First-principles data

B2GaP2Sb (space group #156) by HISS → calculated bandgap energy 1.1 eV
In2Ni2BiSb (space group P-4m2) by DFT-r2SCAN → crystallographic density Dx 8.980 g/cm³, mean nearest-neighbour distance 2.713 Å, mean Sb–neighbor distance (4 nearest neighbors) 2.676 Å, mean Bi–neighbor distance (4 nearest neighbors) 2.786 Å
Ca2Au3Si (space group Pmm2) by PET-OMAD-S (machine-learned potential) (remark: without LO-TO splitting) → highest phonon wavenumber at q = 0 (without LO–TO splitting) 322 cm-1
NbAu3 (space group P4/nmm) by DFT-PBEsol → minimum optical phonon frequency ω_min at the Γ point (imaginary modes negative) 15.19 cm-1
AlMg3N3 (space group #123) by HISS → calculated bandgap energy 0.0 eV
monoclinic Ga2S3 (space group Cc), -1.5% uniaxial strain along [010], other dimensions held by DFT-r2SCAN (remark: without LO-TO splitting) → highest phonon wavenumber at q = 0 (without LO–TO splitting) 408 cm-1 [expt.: unstrained Ga2S3 (Cc): highest zone-centre phonon 407 cm⁻¹ (powder, Raman scattering)]
V5RhSi2 (space group P-4m2), on the lattice of V5RhGa2 by DFT-PBEsol → density of electronic states g(E) within roughly 0.2 eV on either side of the Fermi level 0.726 states/eV per atom
GaV (space group #63), on the lattice of TaGa by DFT (LDA) → density of electronic states g(E) within roughly 0.2 eV on either side of the Fermi level 0.554 states/eV per atom, Fermi-surface average of vF 2.294 10⁵ m/s